| Formula | Symmetry | Case | lab value | Theory | Average volume per atom [Å³/atom] |
|---|---|---|---|---|---|
| alpha-KrF2 | I4/mmm, tetragonal | - | - | r2SCAN+rVV10 | 18 |
| K4MgP14 | C2/c | no spin | - | r2SCAN | 27 |
| RaTiSe3 | P21 | no spin | - | r2SCAN+rVV10 | 27 |
| CaV4O11 | C2/m, monoclinic | - | - | r2SCAN | 14 |
| NiGe | P-62m, hexagonal | - | NiGe (Pnma): volume = 13.40 Å³/atom (diffraction) | r2SCAN | 14 |
| AlTaO4 | I4_1md, tetragonal | - | AlTaO4 (C2/m): volume = 11.73 Å³/atom (diffraction) | r2SCAN | 10 |
| YAl3(BO3)3(OH)3 | R3 | - | - | r2SCAN+rVV10 | 8 |
| MgAl2SnP4 | I-4, tetragonal | - | - | r2SCAN | 23 |